Simulation summary

monoclinic LaAlSe₂ (Pm, monoclinic) was studied in DFT (PBEsol), where its polycrystalline shear modulus in the Voigt-Reuss-Hill approximation equals 40.67 GPa, its E_Hill equals 101.1 GPa, its maximum phonon frequency at Γ (simulation cell) equals 319.4 cm⁻¹, its VRH Poisson's ratio equals 0.243, its polycrystalline longitudinal elastic wave velocity vl equals 4.607 km s⁻¹ and its speed of sound (shear waves, polycrystal) equals 2.685 km s⁻¹.
Within r2SCAN meta-GGA, monoclinic SrO₂ (C2/c, monoclinic) is found to have an average volume per atom of 15.1 A^3/atom. As measured, SrO2 (I4/mmm) has a volume of 13.76 Å³/atom (diffraction).
Within r²SCAN+SOC, tetragonal Ba₄PbP (P4/mmm, tetragonal) is found to have a D(E) averaged from about 0.4 eV below to about 0.4 eV above EF of 0.513 states/eV per atom.
rhombohedral Sc₄AuAg₂Cd (R-3m, rhombohedral) was studied in DFT (PBEsol), where its E_form equals -0.45 eV per atom.
tetragonal RuIrNi₄Al₂C (P4mm, tetragonal) ((1,1) superlattice) was studied in PET-OMat-S (machine-learned potential), where its polycrystalline shear modulus in the Voigt-Reuss-Hill approximation equals 82.58 GPa, its E_Hill equals 217.4 GPa, its maximum phonon frequency at Γ (simulation cell) equals 722.5 cm⁻¹, its VRH Poisson's ratio equals 0.316, its polycrystalline longitudinal elastic wave velocity vl equals 5.761 km s⁻¹ and its speed of sound (shear waves, polycrystal) equals 2.987 km s⁻¹.
Within PET-OMat-S (machine-learned potential), PtPdNiGa (Pmmm) is found to have a bulk modulus of 180 GPa.
hexagonal PdNi₃ (P6₃/mmc, hexagonal) was studied in r2SCAN meta-GGA, where its D(E) averaged from about 0.4 eV below to about 0.4 eV above EF equals 1.355 states/eV per atom, its spin polarization around the Fermi energy equals -78.13 % and its largest on-site spin moment equals 0.784 Bohr magnetons.
orthorhombic WPtRhCo (Pma2, orthorhombic) ((2,2) superlattice) was studied in r²SCAN+rVV10 (remark: doubtful: it includes the strain energy of another functional's geometry), where its E_form equals -0.15 eV per atom.